Calculated properties

Crystal  Space group  Case  Theory  Remark  Result  experiment
rhombohedral Mn2GeTe3  R-3m  -  hybrid DFT (HSE06)  -  computed lowest direct bandgap 1.19 eV  -
Gd2SnS5  Pbam  -  DFT-PBE  -  total magnetic moment per atom 0.00 μB/atom  -
matlockite-type barium fluoride iodide  -  -  rev-vdW-DF2  -  computed band gap 3.87 eV  -
tetragonal Li5PS  P4/mmm  -  hybrid DFT (HSE06)  -  computed lowest direct bandgap 2.85 eV  -
tetragonal Tl2AlF5  P4/mmm  -  r2SCAN+rVV10  -  shear modulus of elasticity 17 GPa; Young's modulus of elasticity 45 GPa  -
monoclinic NiFe2F6  C2/m  element: Fe  r2SCAN+U+V  -  mean Hubbard parameter U from r2SCAN linear-response calculations 5.41 eV; mean linear-response V (metal–ligand, r2SCAN) 0.89 eV  -
rhombohedral LuSc(BO3)2  R-3c  -  DFT-PBE  -  enthalpy of formation -3.02 eV atom⁻¹  -
monoclinic magnesium hafnate  C2/m  -  PBE0  -  total magnetic moment per atom 0.00 μB/atom  -
La6NiAl2  Immm  no spin  DFT (r2SCAN)  -  crystal density 5.71 g/cc; cohesive energy (E_coh) 4.17 eV atom⁻¹; total density of states (TDOS) at E_F 0.953 per eV per atom  -
hexagonal Ba3Rh(CN)3  P6_3/m  -  DFT (r2SCAN)  -  crystal density 4.55 g/cc; cohesive energy (E_coh) 5.62 eV atom⁻¹  -
double perovskite Sr2FeIrO6  C2/m  -  DFT (r2SCAN)  -  maximum atomic magnetic moment μ_max 3.80 μ_B; net magnetization 0.67 T; abs((N_↑ − N_↓)/(N_↑ + N_↓)) at E_F 100 %; energy of the lowest non-ferromagnetic order relative to the ferromagnetic state 9 meV per magnetic atom  -
monoclinic CrNiSi2  P2_1  -  DFT-PBE  -  enthalpy of formation -0.38 eV atom⁻¹  -
cubic VMnFeSi  F-43m  -  DFT-PBE  -  crystal density 7.08 g/cc; decomposition energy (negative if stable) -48 meV atom⁻¹; cohesive energy (E_coh) 5.23 eV atom⁻¹; total density of states (TDOS) at E_F 0.19 per eV per atom  -
monoclinic Cs3Co2O5  Cm  -  r2SCAN+U  the magnetic order is undecided  maximum atomic magnetic moment μ_max 2.87 μ_B; net magnetization 0.05 T; energy of the lowest non-ferromagnetic order relative to the ferromagnetic state -287 meV per magnetic atom  -
cubic La3Pt3Bi4  I-43d  -  r2SCAN+rVV10  -  enthalpy of formation -1.03 eV atom⁻¹  -
RbBOF2  Pnma  -  DFT (r2SCAN)  -  total magnetic moment per atom 0.00 μB/atom  -
orthorhombic K2MnO2  Immm  -  hybrid DFT (HSE06)  -  total magnetic moment per atom 0.00 μB/atom  -
monoclinic barium metaborate  P2_1/c  -  DFT (r2SCAN)  -  enthalpy of formation -2.89 eV atom⁻¹  -
cubic ArC6  Im-3m  -  DFT-PBE  -  mean atomic volume 7.1 Å^3/atom  -
monoclinic Hf2SbS5I  C2/m  -  hybrid DFT (HSE06)  -  computed band gap 1.55 eV  -
tetragonal MgTiNi2Sb2  I-42d  -  hybrid DFT (HSE06)  -  computed band gap 0.54 eV  MgTiNi2Sb2 (alloy, F-43m): band gap 0.22 eV (thermal activation of electrical conductivity)
orthorhombic Ag3Sb  Pmmn  -  DFT-PBEsol  -  total magnetic moment per atom 0.00 μB/atom  -
rhombohedral Ca3Mg3Sb4  R3m  -  hybrid DFT (HSE06)  -  computed band gap 1.36 eV  -
monoclinic Rb2Ba2U2O9  C2  -  hybrid DFT (HSE06)  -  computed lowest direct bandgap 3.84 eV  -